Simulation summary

## rubidium zinc tin telluride Rb2ZnSnTe4 in I-42m, uniaxial strain ∥ [001]: -1%
SevenNet-l3i5 (machine-learned potential) results
volume per atom: 37.0 Å³ per atom

## C6H6IP in P2_1/m, under 1 GPa pressure
r²SCAN+D3(BJ) results
volume per atom: 12.0 Å³ per atom

## rubidium mercury lead sulfide Rb2Hg3Pb2S8 in P-1
HSE results
volume per atom: 31.4 Å³ per atom

## Rh2Pt4In7Sn in Pm, -0.8% uniaxial strain along [100]
HSE results
DOS within ~0.4 eV of EF: 0.387 states/eV per atom

## 1T-titanium(IV) selenide, uniaxial strain ∥ [1-100]: -1.5%
rev-vdW-DF2 results
DOS within ~0.2 eV of EF: 0.333 states/eV per atom
average Fermi velocity: 3.886 10⁵ m/s
E(ε) − E(0): 1.671 meV/atom
σ (uniaxial, tension positive): -1.524 GPa

## intermetallic Mn2Au3 in I4/mmm, ε_biax = +1% in the (001) plane
LDA results
volume per atom: 15.7 Å³ per atom

## Ca3In4O9 in R32
EV93 results
remark: doubtful
direction-averaged hole mass mh (harmonic mean): 1.742 m₀

## titanium platinum selenide Ti2PtSe6 in C2/m
r²SCAN+D3(BJ) results
volume per atom: 22.4 Å³ per atom

## lanthanum scandium antimonide La5ScSb6 in C2/m
optB88-vdW results
DOS within ~0.4 eV of EF: 0.200 states/eV per atom

## intermetallic TlGa2 in I4/mmm
HSE results
remark: doubtful: it relaxed to a cell whose proportions differ from the given one's by over 8%
C44: 4.50 GPa

## intermetallic RuAl2 in I4/mmm, ε_biax = +1.5% in the (100) plane
SCAN results
E(ε) − E(0): 6.314 meV/atom
mean in-plane stress (negative in compression): 5.151 GPa

## intermetallic Ta2VPd12 in I4/m
r²SCAN results
volume per atom: 15.0 Å³ per atom

## intermetallic Ba2AgPd3Al4 in P-4m2
HSE results
DOS within ~0.2 eV of EF: 0.469 states/eV per atom

## Ti2MnNi2CoAl2 in P-4m2, on the lattice of Ti2MnRh2CoAl2
HISS results
DOS within ~0.2 eV of EF: 0.344 states/eV per atom

## tin titanium oxide SnTiO3 in I4/m
GGA-PBEsol results
volume per atom: 14.1 Å³ per atom

## Ca2AgBiS4 in P2/m
AM05 results
volume per atom: 22.5 Å³ per atom

## niobium selenide Nb3Se2 in I4/mmm
SOGGA results
DOS within ~0.2 eV of EF: 0.443 states/eV per atom

## NbAs in I41md, -0.75% uniaxial strain along [110]
HSEsol results
calculated Eg: 0.00 eV
measured: unstrained NbAs (I41md): band gap = 0 eV (metallic, no gap)

## Sr4MgO5 in I4/mmm
MACE-MPA-0 (machine-learned potential) results
isotropic shear modulus μ (Hill approximation): 59.19 GPa
Young's modulus (Voigt–Reuss–Hill average): 144.0 GPa
C11: 161.7 GPa
C12: 50.45 GPa
C13: 45.08 GPa
C33: 158.5 GPa

## NbMoSe4 in P-3m1
r²SCAN+D3(BJ) results
DOS within ~0.4 eV of EF: 0.380 states/eV per atom

## intermetallic Y2IrZn in P4/mmm
SevenNet-l3i5 (machine-learned potential) results
remark: without LO-TO splitting
highest phonon wavenumber at q = 0 (without LO–TO splitting): 185 cm^-1

## intermetallic HfPdNiGa in F-43m
r²SCAN results
bulk modulus: 172 GPa

## YGaBr6 in Fm-3m
LDA results
lowest zone-centre optic mode frequency (negative when imaginary): -45.94 cm^-1

## Cu2CdSiS2Se2 in C2
PBEsol+D3(BJ) results
direction-averaged hole mass mh (harmonic mean): 0.336 m₀